Calculated properties

Crystal	Space group	System	Functional	Remark	Result	experimental value
NbN	Cm	-	AM05	-	mean atomic volume 12 Å^3/atom	NbN (Fm-3m): volume 10.52 Å³/atom (diffraction)
VAlO4	No. 13	-	GGA-PBEsol	-	static ε_r 33	-
BaMnSO	P21/m	-	HSE	-	net spin moment 0.0 μ_B/atom	-
Cd2Ru	No. 123	-	r²SCAN	-	mean atomic volume 21 Å^3/atom	-
ordered Li0.5Na0.5Cl	No. 122	-	HSE06+BSE	-	lowest direct exciton binding energy 1.280 eV; E_X (lowest bright state) 5.296 eV; refractive index at 589 nm including excitonic effects 1.629	-
ScAgTe2	No. 115	-	r²SCAN	doubtful	c-axis lattice thermal conductivity at 300 K 0.770 W/(m·K)	-
Al3AsSb2	No. 156	under 1 GPa pressure	HSE	-	calculated energy gap 1.2 eV	-
AuTaTi	No. 129	-	SCAN	-	mean atomic volume 17 Å^3/atom	-
La3N2S	No. 164	-	r²SCAN	-	N(E) within ~0.2 eV of E_F 0.242 states/eV per atom; unscreened plasma energy averaged over polarisation directions 3.288 eV; basal-plane Drude plasma energy ħω_p 3.880 eV; c-axis Drude plasma frequency 1.524 eV; ρ × λ (directional average) 28.48 10⁻¹⁶ Ω m²; ab-plane ρ × λ 20.61 10⁻¹⁶ Ω m²	-
ordered Mg0.5Cd0.25Zn0.25O	No. 160	uniaxially strained by +1% along [0001]	r²SCAN	-	calculated energy gap 2.0 eV	-
ordered Mg0.5Zn0.5KF3	No. 225	lattice fixed to that of MgZnTl2F6	DD-PBE0	-	calculated E_g^dir 11.48 eV	-
Zr2TaMo3	P2/m	-	GGA-PBEsol	without LO-TO splitting	highest Γ-point phonon frequency 210 1/cm	-
HgAg2SiS2Se2	No. 42	-	r2SCAN+SOC	-	CBM effective mass 0.13 m0	-
AuTa4C2P	No. 187	-	GGA-PBEsol	-	ρ(300 K) 28 uOhm cm	-
VTi2Si2	No. 127	-	GGA-PBEsol	-	N(E) within ~0.2 eV of E_F 0.541 states/eV per atom	-
AlB2-type YB2	P6/mmm	-	r²SCAN	-	ab-plane electron-phonon resistivity at 300 K 14.04 uOhm cm; 300 K lattice-scattering resistivity along c 15.46 uOhm cm; electron-phonon mass enhancement parameter λ 0.410; 300 K electron mean free path 9.739 nm	resistivity 39 μΩ cm (AlB2 type, single crystal, in the basal plane), resistivity 39 μΩ cm (300 K)
ZnGeP2	No. 21	-	AFQMC	-	cohesive energy (E_coh) 3.323 eV/atom	-
ZnAuNiSr	No. 160	-	PBEsol+DMFT	-	largest long-lived d-shell local moment in the paramagnetic state 0.066 μ_B; largest instantaneous d-shell magnetic moment 0.891 μ_B; effective mass enhancement 1.195	-
CrIr3	Pm-3m	+1% uniaxial strain along [111]	GGA-PBEsol	-	lowest zone-centre optic mode frequency (negative when imaginary) 122.0 1/cm	-
V3ScO6	No. 146	-	r²SCAN	-	mean atomic volume 10 Å^3/atom	-
PbCs2ClBr5	No. 107	-	r²SCAN	-	heat of formation -1.5 eV/atom	-
Bi2Sc6SbS3	No. 12	-	MS1	-	mean atomic volume 22 Å^3/atom	-
V2ZnO6	No. 5	-	GGA-PBEsol	-	lattice parameter a 9.893 Å; b 3.606 Å; lattice constant c 6.735 Å; mass density 3.654 g cm⁻³; avg. NN distance r_NN 1.733 Å; lattice parameter β (conventional cell) 95.35 deg	-
Ga4PAsSb2	Pmm2	-	PET-OMat-S (machine-learned potential)	-	bulk modulus B_0 54 GPa	-